ZrIr2Si in Cmcm was studied in vdW-DF2, where its electronic density of states near the Fermi level (within about 0.2 eV) equals 0.579 states/eV per atom.

LaMgBi2 in I4/mmm was studied in PBEsol+SOC (remark: doubtful), where its electronic density of states near the Fermi level (within about 0.2 eV) equals 0.572 states/eV per atom.

Within r²SCAN, AuTaS3 in Cmcm (at 8 GPa) is found to have an electronic density of states near the Fermi level (within about 0.2 eV) of 0.043 states/eV per atom.

In the lab, unstrained Co0.5Pd0.5 (alloy, Fm-3m) shows an ordered moment of 1.97 μB (for Co, magnetic diffuse neutron scattering). orthorhombic PdCo in Pmma (biaxial ε_∥ = +1.5%, (001) plane) was studied in MS2, where its electronic density of states near the Fermi level (within about 0.2 eV) equals 0.642 states/eV per atom, its mean Fermi velocity ⟨v_F⟩ equals 4.069 10⁵ m/s, its DOS spin polarization near E_F equals -57.30 % and its largest local magnetic moment (spin contribution) equals 2.022 μ_B.

Within r²SCAN, B1 CdSe (+3.6% shear deformation between [110] and [001]) (remark: doubtful: the average over energy may be far from the value at the Fermi level itself, and can even change the other way) is found to have an electronic density of states near the Fermi level (within about 0.2 eV) of 0.149 states/eV per atom.

hexagonal SnYbLi in P-6m2 (lattice fixed to that of LiYbPb) was studied in r²SCAN-L, where its electronic density of states near the Fermi level (within about 0.2 eV) equals 0.442 states/eV per atom.

Within OFR2, rhombohedral BiSe2 in R-3m is found to have an electronic density of states near the Fermi level (within about 0.2 eV) of 0.880 states/eV per atom.

Ti2Cu3 in I4/mmm (+1% biaxial strain in the (001) plane) was studied in HISS, where its electronic density of states near the Fermi level (within about 0.2 eV) equals 0.357 states/eV per atom and its DOS spin polarization near E_F equals -13.13 %.

rhombohedral BiFe2NaO6 in R3 (ferromagnetic configuration) was studied in GGA-PBEsol, where its electronic density of states near the Fermi level (within about 0.2 eV) equals 0.364 states/eV per atom, its DOS spin polarization near E_F equals -19.39 % and its largest local magnetic moment (spin contribution) equals 2.577 μ_B.

Within GGA-PBEsol, orthorhombic Al6Ru2W in Fmmm is found to have an electronic density of states near the Fermi level (within about 0.2 eV) of 0.731 states/eV per atom.

monoclinic Zr4AsSe5 in C2/m (+2.4% (001) biaxial strain, out-of-plane dimension fixed) was studied in LDA, where its electronic density of states near the Fermi level (within about 0.2 eV) equals 0.445 states/eV per atom.

orthorhombic Sn3Si6C in Imm2 (biaxial ε_∥ = -0.5%, (001) plane) was studied in r²SCAN (remark: doubtful: the k-mesh, or the interpolation on it, may be too coarse), where its electronic density of states near the Fermi level (within about 0.2 eV) equals 0.116 states/eV per atom.

tetragonal Al3Ag2 in I4/mmm (lattice fixed to that of Ru2Al3) was studied in GGA-PBEsol, where its electronic density of states near the Fermi level (within about 0.2 eV) equals 0.403 states/eV per atom.

Within optB88-vdW, BaIrRhP2 in I-4m2 is found to have an electronic density of states near the Fermi level (within about 0.2 eV) of 0.596 states/eV per atom.

orthorhombic Cu2Rh5 in Immm was studied in GGA-PBEsol, where its electronic density of states near the Fermi level (within about 0.2 eV) equals 1.295 states/eV per atom.

Within r²SCAN-L, tetragonal WGe in P4/nmm is found to have an electronic density of states near the Fermi level (within about 0.2 eV) of 0.204 states/eV per atom and a mean Fermi velocity ⟨v_F⟩ of 4.298 10⁵ m/s.

tetragonal CuCo2Hf2 in P4/mbm was studied in HSE (remark: doubtful: it relaxed to a cell whose proportions differ from the given one's by over 8%), where its electronic density of states near the Fermi level (within about 0.2 eV) equals 0.509 states/eV per atom.

Within GGA-PBEsol, tetragonal Sn4GaCu3Sr2 in P-4m2 (remark: doubtful) is found to have an electronic density of states near the Fermi level (within about 0.2 eV) of 0.361 states/eV per atom.

hexagonal Ni3Co in P-6m2 (biaxial ε_∥ = +1.5%, (0001) plane) was studied in N12 (remark: doubtful: the average over energy may be far from the value at the Fermi level itself, and can even change the other way), where its electronic density of states near the Fermi level (within about 0.2 eV) equals 1.512 states/eV per atom.

hexagonal Al3Zn2NiY3 in P-62m ([0001] axis strained uniaxially by -2%) was studied in LDA, where its electronic density of states near the Fermi level (within about 0.2 eV) equals 0.660 states/eV per atom.

Ba2RhPdSn4 in Amm2 was studied in WC, where its electronic density of states near the Fermi level (within about 0.2 eV) equals 0.462 states/eV per atom.

trigonal GaAuSTe in P3m1 (lattice fixed to that of InGaSTe) was studied in HSE06+D3(BJ), where its electronic density of states near the Fermi level (within about 0.2 eV) equals 0.282 states/eV per atom.

Within TASK, Ga2Sb2NP3 in P3m1 (on the lattice of Ga2Al2NP3) is found to have an electronic density of states near the Fermi level (within about 0.2 eV) of 0.236 states/eV per atom.

tetragonal AlMn3Cr2 in P4/mmm (5 GPa) was studied in SCAN, where its electronic density of states near the Fermi level (within about 0.2 eV) equals 0.465 states/eV per atom.